Simulation summary

[vdW-DF2] gamma′-Co4N, at 4 GPa: magnetization M = 1.25 Bohr magnetons per atom
[BEEF-vdW] CrAg4 (P-1), on the lattice of CrPt4: density of states N(E) averaged over approximately EF ± 0.4 eV = 0.407 states/eV per atom, maximum spin magnetic moment on a single atom = 3.645 μ_B
[rMS-RPBEl] NiPd2Sb4 (R-3m) (remark: doubtful: it includes the strain energy of another functional's geometry): formation enthalpy = -0.31 eV/atom
[DFT-PBEsol] SrNiF4 (Cmcm) (remark: doubtful): hole effective mass (harmonic mean over directions) = 2.786 m_0
[MACE-MPA-0 (machine-learned potential)] U3Si (I4/mmm): G_VRH = 49.43 GPa, Young's modulus (Voigt–Reuss–Hill average) = 133.8 GPa, relative total energy (Pm-3m phase taken as zero) = -17.31 meV/atom, νH = 0.353, aggregate compressional wave velocity VP = 3.657 km s⁻¹, transverse wave speed cT in a polycrystalline solid = 1.742 km s⁻¹; vs experimental value: U3Si (I4/mcm): Young's modulus = 189.27 GPa (293 K)
[DFT-PBEsol] Al3Cu8CoTi4 (P4/mmm): formation enthalpy = -0.13 eV/atom
[RPA@r2SCAN] PbPo (F-43m): formation enthalpy = -0.02 eV/atom
[rev-vdW-DF2] NbVSe2Te2 (P-6m2): volume = 23.4 Å^3/atom
[DFT-PBEsol] Pt9MnNb2 (P4/mmm): volume = 15.2 Å^3/atom
[PET-OMAD-S (machine-learned potential)] Ge3Sn6C (R3m): elastic stiffness coefficient c44 = 18.32 GPa, νH = 0.327, calculated Vickers hardness (empirical relation) = 3.141 GPa, aggregate compressional wave velocity VP = 3.735 km s⁻¹, transverse wave speed cT in a polycrystalline solid = 1.893 km s⁻¹, Debye temperature from elastic constants = 210.7 K
[r2SCAN+D3(BJ)] C3H5N3O8 (Cmc21), at 4 GPa: theoretical minimum direct band gap = 4.008 eV
[optPBE-vdW] InAu3Cu3Ag (P-6m2), at 3 GPa: volume = 16.3 Å^3/atom
[DFT-PBEsol] GaAl3Ni4Mn4Nb4 (P-43m): bulk elastic modulus = 207 GPa
[DFT-r2SCAN] coesite (SiO2), biaxially strained by -1% in the (100) plane: CBM effective mass = 0.47 m_0; vs experimental value: SiO2 (amorphous): electron mass = 0.5 m_e (film, tunnelling effective mass, thermally grown thin oxide, Fowler-Nordheim tunnelling)
[SevenNet-l3i5 (machine-learned potential)] SnTi2PbO6 (Amm2): G_VRH = 32.66 GPa, Young's modulus (Voigt–Reuss–Hill average) = 82.11 GPa, νH = 0.257, aggregate compressional wave velocity VP = 4.079 km s⁻¹, transverse wave speed cT in a polycrystalline solid = 2.333 km s⁻¹, Debye temperature from elastic constants = 317.8 K
[DFT (LDA)] CuCo9Fe2 (P4/mmm): magnetization M = 1.54 Bohr magnetons per atom
[SevenNet-l3i5 (machine-learned potential)] CdZnCe (P63/mmc): G_VRH = 29.21 GPa, Young's modulus (Voigt–Reuss–Hill average) = 74.73 GPa, elastic stiffness coefficient c11 = 120.0 GPa, elastic stiffness coefficient c12 = 55.46 GPa, elastic stiffness coefficient c13 = 33.15 GPa, elastic stiffness coefficient c33 = 62.13 GPa
[DFT (LDA)] Ga2SbAs (Ima2) (remark: doubtful: a label or description may not fit the structure that was computed): theoretical electronic band gap = 0.00 eV; vs experimental value: GaAs0.5Sb0.5 (alloy, F-43m): band gap = 0.81 eV
[DFT-PBEsol] B20 CrSi, -3% uniaxial deformation along [110]: volume = 11.6 Å^3/atom; vs experimental value: unstrained CrSi (P213): volume = 12.33 Å³/atom (diffraction)
[PET-OMAD-S+D3(BJ) (machine-learned potential)] Ba4BiTe2Br (I4/mmm): formation enthalpy = -1.64 eV/atom
[MS-B86bl] AlGa4Co5 (P4/mmm) (remark: doubtful: the average over energy may be far from the value at the Fermi level itself, and can even change the other way): density of states N(E) averaged over approximately EF ± 0.2 eV = 0.563 states/eV per atom
[BEEF-vdW] HNiS2 (Pmn21): reflectance R at λ = 589 nm = 45.19 %, refractive index n (λ = 589 nm) = 2.640, imaginary part of the refractive index at 589 nm = 2.453, refractive index n (λ = 193 nm) = 1.614, imaginary part of the refractive index at 193 nm = 0.880
[SevenNet-l3i5 (machine-learned potential)] VSc4P5 (Immm) (remark: without LO-TO splitting): maximum zone-center phonon frequency (no LO-TO splitting) = 328 1/cm
[rev-vdW-DF2] GaIn3Se4 (R3m), biaxially strained by +2% in the (0001) plane: strain energy per atom = 4.928 meV/atom, average in-plane stress (tensile positive) = 1.386 GPa